Q: What does B3LYP give for LiZnPO4 in Cc?
A: The atomic volume is 12.4 Å³ per atom.
Experiment gives it a volume of 11.97 Å³/atom (diffraction).